First-principles data

compound  space group  case  expt.  functional  result
Zn3TeSe2  Cc  -  -  r2SCANh  computed energy band gap 2.29 eV
In2Sn3Bi2  Pnnm  -  -  r2SCAN+rVV10, from the Fermi surface  direction-averaged plasma frequency 5.16 eV
LaYPd4  Cmcm  -  -  r2SCAN  formation energy from the elements -0.86 eV per atom
LuSnSbO6  P312  -  -  r2SCAN  bulk modulus B 164 GPa
RbY(TeO3)2  Pnma  (101) surface  -  r2SCAN  surface energy σ 0.32 J/m²
rhombohedral BiAlO3  R3c  -  -  r2SCAN0  cell volume per atom 11.0 Å³ per atom
In2ZrSe3  P21/m  -  -  HSE06  computed Eg^dir 0.47 eV
CaBr4(101) surface  C2/m  -  -  r2SCAN  surface energy σ 0.12 J/m²
Nd5GeSe4  I4/m  -  -  phonons alone in r2SCAN, at 300 K  r2SCAN electron mean free path at room temperature 6.9 nm
ZrGeTe4  Cmc21  -  volume = 29.04 Å³/atom (150 K, diffraction)  vdW-DF-cx  cell volume per atom 28.7 Å³ per atom
Ca2BiF  P4/nmm  -  -  G0W0 with spin-orbit coupling  computed energy band gap 0.91 eV
SrP2  P21/c  -  band gap = 1.3 eV (UV-vis spectroscopy)  HSE06  computed energy band gap 1.45 eV
InGeTe3  R-3  temperature: 300  thermal conductivity = 1.083 W/(m K) (polycrystal, 300 K, less the electrons' part, total conductivity less the Wiedemann-Franz electronic part)  Boltzmann equation in r2SCAN+rVV10  isotropic average of the lattice thermal conductivity tensor at room temperature (Boltzmann transport, r2SCAN meta-GGA) 1.75 W/(m K); κ_lat along the lowest-conductivity axis (T = 300 K, r2SCAN+rVV10) 0.697 W/(m K); ratio of maximum to minimum directional lattice thermal conductivity at room temperature from the Boltzmann transport equation with the r2SCAN functional 3.26; mean phonon Γ/ω (r2SCAN+vdW, 300 K) 2.6 %; ratio of coherence conductivity κc to total lattice thermal conductivity κL at room temperature (BTE with the r2SCAN functional) 5.71 %
rock-salt YS  Fm-3m  -  -  r2SCAN  formation energy from the elements -2.26 eV per atom
pseudobrookite-type dialuminium titanium pentaoxide  -  -  thermal conductivity = 2 W/(m K) (tialite, ceramic, sintered at 1500 C, density only 2.9-3.0 g/cm3)  Boltzmann equation in r2SCAN  ratio of coherence conductivity κc to total lattice thermal conductivity κL at room temperature (BTE with the r2SCAN functional) 6.75 %; ratio of the largest to the smallest principal lattice thermal conductivity at room temperature calculated with r2SCAN 1.15; κ_lat along the lowest-conductivity axis (T = 300 K, r²SCAN) 11.51 W/(m K); mean relative phonon linewidth at room temperature (r2SCAN) 2.4 %; isotropic average of the lattice thermal conductivity tensor at room temperature (Boltzmann transport, r2SCAN meta-GGA) 12.39 W/(m K)
Zr2SeS5  Pm  -  -  r2SCAN+rVV10  mass density 4.05 g/cm3; formation energy ΔEcp relative to the most competing phases 36 meV atom⁻¹; cohesive energy 5.13 eV per atom